Formula; Symmetry; measured; Functional; Calculated band-gap energy [eV]
C₃₂H₃₆N₈O₂Tl₂; #2; -; HSE; 5.4
NaInO₂ (sodium indium oxide); #166; band gap 3.9 eV (rhombohedral delafossite, powder, diffuse reflectance spectroscopy); HSE; 3.6
K₂SrCeO₄ (potassium strontium cerium oxide); #10; -; HSE; 4.1
V-Mo-Ru compound V₃Mo₃Ru; #11; -; r²SCAN; 0.0
Cs-Li-Bi compound Cs₂LiBi; #63; -; HSE; 1.1
Sr₃O₂(SO₄); #36; -; HSE; 4.0
Sr₃CuFe₂O₈ (strontium copper iron oxide); #25; -; HSE; 0.0
La-Ir-Sn compound La₂Ir₂Sn; #15; -; HSE; 0.0